We ran PBEsol on Mg4AlSn [P4/mmm] and found that its V/N is 24.8 Å^3/atom. When Sn2Si2CGe3 [Amm2] is calculated with PBEsol, the V/N is 21.3 Å^3/atom. When LaPt2Si2 [I4/mmm] is calculated with PBEsol, the V/N is 17.9 Å^3/atom. We ran r2SCAN on NaLi2BiBr6 [R-3] and found that its V/N is 29.3 Å^3/atom. When Ba3Lu2O6 [I4/mmm] is calculated with r2SCAN+D3(BJ)-ATM, the V/N is 17.8 Å^3/atom. When LaCa4Mg [P4/mmm] is calculated with PBEsol, the V/N is 36.2 Å^3/atom. We ran PBEsol on CuIn3P2Se2 [P-4m2] and found that its V/N is 24.8 Å^3/atom. We ran HISS on HfNbRuZn [I4/mmm] and found that its V/N is 16.5 Å^3/atom. When PtAg2In [I-4m2] is calculated with r2SCAN, the V/N is 17.4 Å^3/atom. We ran LDA on ordered Pt2Ge0.5Si0.5 [P4mm] and found that its V/N is 15.1 Å^3/atom. When Be3CdSe2Te2 [Fmm2] is calculated with PBEsol, the V/N is 21.9 Å^3/atom. When NbRuP [F-43m] is calculated with LDA, the V/N is 15.8 Å^3/atom. We ran LDA on ordered Ga0.8Al0.2N [I-4] and found that its V/N is 10.9 Å^3/atom. We ran SevenNet-0 (machine-learned potential) on CoNi2 [I4/mmm] (+1% biaxial strain in the (001) plane) and found that its V/N is 11.0 Å^3/atom. When BaRh2As [R-3m] is calculated with MACE-MPA-0 (machine-learned potential), the V/N is 23.2 Å^3/atom. When TaGaSeCl4 [C2] is calculated with rVV10, the V/N is 26.8 Å^3/atom. When Fe3CoNi2 [P4/mmm] is calculated with EAM (force field), the V/N is 11.4 Å^3/atom. We ran r2SCAN+rVV10 on CaY2SnO6 [R3] (+3% biaxial strain in the (10-10) plane) and found that its V/N is 14.2 Å^3/atom. When ordered Cd0.25Mg0.75Se [R-3m] is calculated with LDA, the V/N is 20.7 Å^3/atom. We ran r2SCAN+SOC on Ga5NP4 [R3m] and found that its V/N is 18.4 Å^3/atom. We ran PET-OMAD-S (machine-learned potential) on CaWSe2O2 [I41] and found that its V/N is 19.4 Å^3/atom. When Ca2Rh6GaSnGe2 [P-6m2] is calculated with rev-vdW-DF2, the V/N is 17.9 Å^3/atom. When IrPtSn4 [P4/mmm] ((001) plane strained biaxially by +0.8%) is calculated with LDA, the V/N is 21.7 Å^3/atom. We ran PET-OMat-S (machine-learned potential) on LaCu2Al [P63/mmc] and found that its V/N is 19.8 Å^3/atom. We ran HSE06 on CdSnSb2 [I-42d] and found that its V/N is 34.9 Å^3/atom. When L10 iron platinum is calculated with HSE06, the V/N is 14.2 Å^3/atom. As measured, it has a volume of 13.70 Å³/atom (diffraction). We ran LDA on ordered Ga0.5Al0.5P0.5As0.5 [R3m] and found that its V/N is 21.1 Å^3/atom. We ran PET-OMAD-S+D3(BJ) (machine-learned potential) on Hg2Cd2Se3Te [Pm] (+1.5% biaxial strain in the (100) plane) and found that its V/N is 29.4 Å^3/atom. When HfTeS4 [C2/m] is calculated with optB88-vdW, the V/N is 23.8 Å^3/atom. When Be3ZnSeTe3 [R3m] is calculated with r2SCAN, the V/N is 22.7 Å^3/atom. When ordered Ba0.5Ca0.5Se [P4/mmm] is calculated with PBEsol, the V/N is 30.9 Å^3/atom. We ran PBEsol on Ag2CdGeSe3Te [Cm] (+1.6% biaxial strain in the (010) plane) and found that its V/N is 27.4 Å^3/atom.